First-principles data

At the DFT-PBEsol level, K2LiAsO4 (space group P21/c) shows an energy of formation of -1.8 eV/atom.
At the DFT-r2SCAN level, CdAlAsSe (space group P3m1) shows an energy of formation of -0.7 eV/atom.
At the DFT-PBEsol level, YCdZn2P3 (space group Cmc21) shows an energy of formation of -0.6 eV/atom.
At the phonons at Γ and the response to a field (r²SCAN+U) level, AgCu3O2 (space group R-3m) (temperature: 600, bands: hse06, carriers: holes, doping: 19) shows a static permittivity, as AMSET was given it of 8.4 and a polar phonon's effective energy of 24 meV.
At the harmonic phonons (r²SCAN+U+rVV10, with PBEsol+U's Born charges) level, LiCuO2 (space group Fd-3m) shows a lowest optical phonon at Γ (negative if imaginary) by r2SCAN+U of 190 cm⁻¹, a mean phonon frequency by r2SCAN+U of 368 cm⁻¹, a top of the phonon spectrum by r2SCAN+U of 573 cm⁻¹, a zero-point energy by r2SCAN+U of 68.4 meV per atom and a harmonic heat capacity per volume at 298 K by r2SCAN+U with dispersion forces of 3.75 MJ/(m³·K).
According to DFT-r2SCAN, BC2P (space group Pna21) has a bulk modulus of 283 GPa.
At the r²SCAN+rVV10 level, Sc2O2Se (space group P-3m1) shows an energy of formation of -3.3 eV/atom.
According to DFT-r2SCAN, Nb2VB6 (space group R-3m) has a volume of 9 Å³/atom.
According to r²SCAN+U, Pb2Fe2Si2O9 (space group Pbcn) has a net moment of 0.0 μB/atom.
According to r²SCAN+U, NaCa2GdFe4Ti8O24 (space group Pm) has a volume of 11 Å³/atom.
According to DFT-r2SCAN, Ca2InO(OH)3 (space group P-3m1) has a calculated least direct gap of 1.57 eV.
According to DFT-r2SCAN, KBaAu4 (space group P6/mmm) has a phonon-limited resistivity at 300 K along the best direction in r2SCAN of 14.79 μΩ cm, a ratio of the highest to the lowest resistivity by direction in r2SCAN of 3.73, a phonon-limited resistivity at 77 K by Ziman's formula in r2SCAN of 4.49 μΩ cm, a rise of the phonon-limited resistivity with temperature at 300 K in r2SCAN of 0.339 % per K, a Drude lifetime of the electrons at 300 K in r2SCAN of 14.6 fs and a plasma energy in r2SCAN of 4.14 eV.
According to DFT-PBEsol, the (01-12) surface of Cs6ZnTl6Sn6 (space group R-3) (remark: perhaps lowered by a distortion) has a surface energy of 0.1 J/m2.
At the HSE06+D3 level, LiTiO(AsO4) (space group C2/c) shows a calculated band gap of 4.4 eV.
According to r²SCAN+U, MnTiGeO5 (space group P-1) has a largest atomic moment of 4.14 μB, a magnetisation of 0.00 T and a lead of parallel spins over the best other order of -7 meV per magnetic atom.
According to MPB, on r²SCAN+rVV10 with the gap of HSE06, AgNbO3 (space group Pbcm) has a least pitch of two waveguides at 633 nm of 733 nm.
At the DFT-r2SCAN level, MgTi2O5 (magnesium dititanate) (space group Cmc21) (remark: without LO-TO splitting) shows a top optical phonon of 809 cm-1. In experiments on MgTi2O5 (Cmcm), the highest zone-centre phonon is 784 cm⁻¹ (at room temperature, by Raman spectroscopy, on a powder).
According to DFT-r2SCAN, the (101) surface of HgVO3 (space group P-1) has a surface energy of 0.4 J/m2.
At the strained cells' stresses (r²SCAN+rVV10) level, beta-trimagnesium diarsenide (space group P-3m1) (temperature: 900, bands: hse06, carriers: electrons, doping: 19) shows a longitudinal modulus, as AMSET was given it of 97 GPa.
According to DFT-r2SCAN, Ti10GeSi5 (space group I422) has a bulk modulus of 148 GPa.
At the DFT-HSE06 level, BaPd2O3 (space group I41/amd) shows a calculated least direct gap of 3.01 eV.
According to DFT-r2SCAN, the (131) surface of Sc5O6 (space group C2/m) has a surface energy of 1.1 J/m2.
According to DFT-HSE06, NF3 (trifluoramine) (space group R3c) has a calculated band gap of 8.9 eV.
At the r²SCAN+DMFT at 600 K with no U on the anions level, HfTi3N5 (space group C2/m) (double counting: following, bands: r2scan, kelvin: 600, wavelength: 5000) shows a paramagnet's gap in DMFT's optics of 0.0 eV, a reflectance at 5000 nm by DMFT of 75 %, an absorption coefficient at 5000 nm by DMFT of 24.2 per μm, a weight of the conductivity under 0.5 eV by DMFT, as a share of the bands' of 94 %, a solar absorptance of a flat surface by DMFT of 67 % and a daylight transmittance of a metal's 10 nm film by DMFT of 65 %.
According to r²SCAN, of the electrons alone, at long wavelengths, Sr2Nb2O7 (strontium pyroniobate) (space group Ima2) has a birefringence of 0.066 and a refractive index of 2.143. Measurements on Sr2Nb2O7 (Cmc21) find a refractive index of 2.16 (at 589 nm, middle principal value).
At the DFT-r2SCAN level, the (100) surface of SrIF5 (space group Cm) (remark: may be polar) shows a surface energy of 0.4 J/m2.
According to r²SCAN+U, TaV3O6 (space group R3) has a density of 6.59 g/cm³.
According to r²SCAN, with independent particles, W5Mo4Re3C12 (space group Amm2) (gap: HSE06, wavelength: 365, period: 100, width: 30, height: 135) has a film's refractive index n at 365 nm of 4.02 and a film's extinction coefficient k at 365 nm of 2.47.
At the HSE06 with spin-orbit coupling where it matters, at 300 K level, ScSbSe3 (space group R3m) shows a density-of-states mass of the electrons in HSE06 of 0.68 mₑ.
At the DFT-HSE06 level, Ba11InSb2As7 (space group Iba2) shows a calculated least direct gap of 1.44 eV.
At the DFT-HSE06 level, scheelite-type strontium molybdate(VI) shows a calculated band gap of 5.4 eV.
At the r²SCAN+U level, CrMoSiO6 (space group P42nm) (temperature: 300) (remark: without scattering by spins) shows a lattice thermal conductivity in its best direction at 300 K by the Boltzmann equation in r2SCAN+U of 30.66 W/(m K), a mean lattice thermal conductivity with one isotope of each element at 300 K by the Boltzmann equation in r2SCAN+U of 31.54 W/(m K), a lattice thermal conductivity along a at 300 K by the Boltzmann equation in r2SCAN+U of 30.19 W/(m K), a lattice thermal conductivity along b at 300 K by the Boltzmann equation in r2SCAN+U of 30.19 W/(m K) and a lattice thermal conductivity along c at 300 K by the Boltzmann equation in r2SCAN+U of 30.66 W/(m K).